Calculated properties

ordered GeS0.5Te0.5 (Cm, monoclinic), -3% [010] uniaxial strain; GLLB-SC; computed bandgap energy 0.39 eV
KAgCl2 (P-3m1); PW91; lowest ω_opt(Γ) (< 0 if imaginary) 62.60 1/cm
thortveitite-type In2Ge2O7 (C2/m, monoclinic); PBEsol; V/N 13.0 A^3/atom [expt.: volume = 12.54 Å³/atom (diffraction)]
Ni4LiNaO6 (P-3m1, trigonal); SevenNet-0 (machine-learned potential); V/N 9.6 A^3/atom
In2Cu2SeS3 (C2, monoclinic); r2SCAN+D3(BJ)-ATM; harmonic average of the effective mass of holes over crystal directions 0.263 mₑ
Ba2SnTiO6 (Fm-3m), +2% biaxial strain in the (001) plane, other dimensions held; PET-OMat-S+D3(BJ) (machine-learned potential); energy relative to the unstrained structure 11.40 meV per atom; average of the two in-plane principal stresses (tension taken as positive) 6.385 GPa
ScB2N3 (Amm2, orthorhombic); rev-vdW-DF2; D_calc 3.196 g/cm^3; mean nearest-neighbour (NN) spacing 1.547 angstrom; lattice constant a 5.307 angstrom; unit cell dimension b 2.696 angstrom; cell length c 15.77 angstrom; average Sc-site bond length (3 nearest neighbors) 2.026 angstrom
TiN; LDA; elastic modulus C44 177.2 GPa; Voigt-Reuss-Hill Poisson ratio ν_VRH 0.229; vL (polycrystal) 10.33 km s⁻¹; speed of sound (shear waves, polycrystal) 6.128 km s⁻¹; Debye temperature ΘD from the average sound velocity 967.6 K [expt.: C44 = 163 GPa (cubic), Poisson's ratio = 0.222 (ceramic, hot isostatically pressed at 180 MPa, about 99.3% dense, vibrating discs), longitudinal speed of sound = 9.4 km/s (Brillouin scattering), transverse speed of sound = 5.72 km/s (Brillouin scattering), Debye temperature = 636 K (rock-salt (B1))]
Nb2PtNiSi2 (P21/m); PBE (remark: doubtful: it includes the strain energy of another functional's geometry); formation energy from the elements -0.75 eV atom⁻¹
SnGe2S3 (Immm); WC (remark: without LO-TO splitting); highest phonon wavenumber at q = 0 (without LO–TO splitting) 225 1/cm
K5MnF9 (Pmc21); r2SCAN; maximum local spin moment 2.840 μ_B
TiZr2Pb3O9 (Amm2, orthorhombic); PBE; maximum first-shell bond length around oxygen 2.182 angstrom
Ca2ScTaO6 (P4/mmm); PBEsol; computed bandgap energy 1.93 eV
PtSnNb2Se8 (P3m1); PBE (remark: doubtful: it includes the strain energy of another functional's geometry); formation energy from the elements -0.54 eV atom⁻¹
VMg7 (I4/mmm, tetragonal), biaxially strained by +2.4% in the (110) plane, cell otherwise fixed; LAK; net spin moment 0.00 μB/atom
HgS (P6_3mc, hexagonal); r2SCAN (remark: without LO-TO splitting); highest phonon wavenumber at q = 0 (without LO–TO splitting) 283 1/cm [expt.: HgS (P3121): highest zone-centre phonon = 342 cm⁻¹ (Raman and infrared spectroscopy)]